DFT results

DFT-PBE predicts that cubic YFeS3 [Pm-3m, No. 221] has a near-Fermi-level density of states (DOS, window half-width ≈ 0.2 eV) of 0.797 states/eV per atom and a near-EF spin polarization of -68.84 %.
DFT-PBEsol gives rhombohedral ordered Sn0.25Ge0.75 [R3m, No. 160] (+1% biaxial strain in the (11-20) plane) a near-Fermi-level density of states (DOS, window half-width ≈ 0.2 eV) of 0.071 states/eV per atom, a strain energy per atom of 1.810 meV atom⁻¹ and an average in-plane stress (tensile positive) of 1.199 GPa.
DFT-PBE gives monoclinic TiWNi4 [C2/m, No. 12] (-2% biaxial strain in the (010) plane) a volume per atom of 12.3 Å^3/atom.
DFT-PBEsol predicts that tetragonal SrScB4C4 [P4/m, No. 83] has a ΔHf of -0.31 eV atom⁻¹.
DFT-PBEsol gives trigonal CdAl2 [P-3m1, No. 164] a near-Fermi-level density of states (DOS, window half-width ≈ 0.2 eV) of 0.343 states/eV per atom, a mean carrier speed at the Fermi energy of 12.21 10⁵ m/s, an arithmetic mean of the Voigt and Reuss shear moduli of 15.38 GPa, a VRH Young's modulus of 43.09 GPa, a stiffness matrix element C11 of 107.5 GPa and a stiffness matrix element C12 of 62.20 GPa.
DFT-PBE predicts that an atomically thin sheet of Ti2N2FBr (+1% biaxial strain in its plane) has a calculated band-gap energy of 0.57 eV.
DFT-PBE predicts that cubic FeNiO2 [Fd-3m, No. 227] (remark: not the ground state) has a density of 6.221 g/cm3, a mean nearest-neighbor separation of 2.134 Å and a cell length a of 8.554 Å.
rev-vdW-DF2 gives monoclinic CoNiI4 [C2/m, No. 12] (+1% biaxial strain in the (100) plane) a net magnetic moment μ of 0.47 μB per atom.
PET-OMat-S (machine-learned potential) predicts that Mg14ZnIn [Amm2] has a bulk modulus of 34 GPa.
DFT-PBEsol gives tetragonal ordered Ba0.5Ca0.5SnO3 [P4/mmm, No. 123] (on the lattice of BaPbSn2O6) (remark: doubtful: the gap is so narrow that the bands may be inverted) an electron band mass of 0.12 m_e.
WC gives tetragonal Ba2RuTaO6 [P4/mmm, No. 123] a net magnetic moment μ of 0.10 μB per atom.
As measured, InN (P63mc) has a volume of 15.39 Å³/atom (diffraction). DFT-PBE gives rock-salt InN [Fm-3m, No. 225] a volume per atom of 13.3 Å^3/atom.
PBE+U gives tetragonal CsK2MnF6 [I4/mmm, No. 139] a volume per atom of 21.1 Å^3/atom.
Vashishta (force field) gives wurtzite InP [P63mc, No. 186] (+6.75% shear strain between [11-20] and [1-100]) a lowest zone-center optical phonon frequency (negative if imaginary) of 67.67 1/cm.
PET-MAD-S 1.6 (machine-learned potential) gives tetragonal SrMgBr4 [P4/mmm, No. 123] (remark: without LO-TO splitting) a highest optical phonon frequency at Γ of 189 1/cm.
DFT-PBEsol gives ZrPtGe [F-43m] (at 4 GPa) a static dielectric constant of 20.2.
rigid-ion Morse (force field) gives monoclinic TiSiO4 [P2, No. 3] an arithmetic mean of the Voigt and Reuss shear moduli of 23.65 GPa, a VRH Young's modulus of 49.73 GPa, a ν_VRH of 0.052, a longitudinal acoustic velocity (polycrystalline average) of 4.479 km s⁻¹, a polycrystalline transverse sound velocity of 3.080 km s⁻¹ and an elastic Debye temperature θD of 400.1 K.
PBEsol+D3 predicts that monoclinic ordered Mg0.5Zn0.5Cl2 [C2/m, No. 12] (+1.6% biaxial strain in the (100) plane) has an electron band mass of 0.40 m_e.
DFT-PBE gives beta-Si3N4 [P63/m] (+2.25% uniaxial strain along [0001]) a strain energy per atom of 7.773 meV atom⁻¹ and an applied uniaxial stress (σ > 0 for tension) of 10.33 GPa.
GW (G0W0@PBE) gives rhombohedral ordered Sn0.125Ge0.125Si0.75 [R3m, No. 160] (at 2 GPa) a calculated lowest direct bandgap of 0.554 eV.
DFT-PBE gives HfSnSi2O8 [I-4m2] a stiffness matrix element C13 of 138.2 GPa, a stiffness matrix element C33 of 436.0 GPa, a stiffness matrix element C44 of 92.11 GPa, a ν_VRH of 0.295, a longitudinal acoustic velocity (polycrystalline average) of 7.319 km s⁻¹ and a polycrystalline transverse sound velocity of 3.947 km s⁻¹.
DFT-PBEsol predicts that orthorhombic ordered Pd2Ge0.5Si0.5 [Pmn21, No. 31] has a near-Fermi-level density of states (DOS, window half-width ≈ 0.4 eV) of 0.195 states/eV per atom.
PBE+D3(BJ) gives NbSe2 [R-3m] (on the lattice of NbS2) a lowest zone-center optical phonon frequency (negative if imaginary) of 158.3 1/cm.
DFT-PBE predicts that rhombohedral InAlCuO4 [R3m, No. 160] has a volume per atom of 11.5 Å^3/atom.